First-principles data

1. W2CSi (R-3m): r2SCAN+rVV10 D(E) averaged from about 0.2 eV below to about 0.2 eV above EF 0.508 states/eV per atom, average vF 5.281 10⁵ m/s
2. monoclinic PdNi₃Si₄ (Pm, monoclinic), +2% [001] uniaxial strain, lateral dimensions fixed: GGA-PBEsol mean NN distance 2.311 Å, shortest Si–X distance (X in the first shell) 2.246 Å, maximum distance from Si to its first-shell neighbors 2.761 Å
3. orthorhombic SrCaPI (Pmm2, orthorhombic), at a pressure of 4.5 GPa: HSE calculated VBM–CBM gap 1.63 eV
4. tetragonal GeSb₂Se₄ (I-4m2, tetragonal), at a pressure of 0.5 GPa: LDA cell volume per atom 24.7 Å^3/atom
5. tetragonal LaFeGa₂O₆ (I-42m, tetragonal): GGA-PBEsol hole effective mass (harmonic mean over directions) 0.992 mₑ, max. atomic spin moment ms 3.898 Bohr magnetons
6. cubic Fe₅Ni₃ (Im-3m, cubic): GGA-PBE D(E) averaged from about 0.2 eV below to about 0.2 eV above EF 1.444 states/eV per atom, spin polarization around the Fermi energy -76.18 %, max. atomic spin moment ms 2.741 Bohr magnetons
7. rhombohedral LaIr₃ (R-3m, rhombohedral), (0001) plane strained biaxially by -0.8%: GGA-PBEsol ΔE vs. the undeformed cell 2.858 meV/atom, mean in-plane normal stress in the tension-positive convention -3.180 GPa
8. tetragonal Co₂HfSi₂ (I4/mmm, tetragonal), (001) plane strained biaxially by +1.6%: r²SCAN calculated VBM–CBM gap 0.00 eV
9. InScO3 (Cm): GW (G0W0@PBE) calculated lowest direct bandgap 4.252 eV
10. gamma-Si₃N₄ (Fd-3m, cubic): HSE06@PBE calculated VBM–CBM gap 4.75 eV; vs expt.: band gap 4.8 eV (cubic spinel, powder, soft X-ray absorption and emission spectroscopy)
11. trigonal Y₂Al₃BN₆ (P3m1, trigonal), keeping the In₂Al₃BN₆ lattice: GGA-PBE calculated lowest direct bandgap 1.927 eV
12. rhombohedral Sr₃Eu₂Ga₉ (R-3m, rhombohedral): PBE+U cell volume per atom 24.2 Å^3/atom
13. SiGe (Cm), +4.5% shear strain between [010] and [001]: PET-MAD-S 1.6 (machine-learned potential) ΔE vs. the undeformed cell 5.987 meV/atom, shear stress 1.979 GPa
14. hexagonal InAsS₂ (P-6m2, hexagonal): GGA-PBE frequency of the lowest Γ-point optical mode (negative values denote imaginary frequencies) -37.64 cm⁻¹
15. tetragonal Mn₂HF (P-4m2, tetragonal): GGA-PBE cell volume per atom 11.2 Å^3/atom
16. monoclinic WTi₃S₃Se₅ (Pm, monoclinic): r2SCAN+rVV10 calculated VBM–CBM gap 0.00 eV
17. TiNbRu2 (Pmma), +2% biaxial strain in the (001) plane: PBE+D2 D(E) averaged from about 0.2 eV below to about 0.2 eV above EF 0.752 states/eV per atom
18. trigonal Ge₂SbInTe₅ (P3m1, trigonal), keeping the Ge₂SbGaTe₅ lattice: HSEsol (remark: doubtful: the step to a band edge, which was taken from another method's bands, may not hold here) calculated VBM–CBM gap 0.00 eV
19. TaSbSe5 (I4mm): GGA-PBE cell volume per atom 47.0 Å^3/atom
20. tetragonal In₄GaAs₂Bi₃ (I-4m2, tetragonal): SevenNet-0 (machine-learned potential) elastic modulus C44 16.01 GPa
21. hexagonal WMoSe₄ (P-6m2, hexagonal), (0001) plane strained biaxially by +1.5%: GFN1-xTB (tight binding) (remark: without LO-TO splitting) highest optical phonon frequency at Γ 298 cm⁻¹
22. Pb3ZrTi2O9 (Cm): GGA-PBEsol a 10.07 Å, b 5.612 Å, length of lattice vector c 6.969 Å, density ρ 8.038 g/cm3, mean NN distance 2.015 Å, lattice parameter β (conventional cell) 92.17 deg
23. rhombohedral NaTaS₃ (R3c, rhombohedral): SevenNet-0+D3(BJ) (machine-learned potential) frequency of the lowest Γ-point optical mode (negative values denote imaginary frequencies) 62.37 cm⁻¹
24. tetragonal Sr₂PbRuO₆ (P4/mmm, tetragonal): r²SCAN D(E) averaged from about 0.2 eV below to about 0.2 eV above EF 0.254 states/eV per atom, spin polarization around the Fermi energy -74.61 %, max. atomic spin moment ms 1.396 Bohr magnetons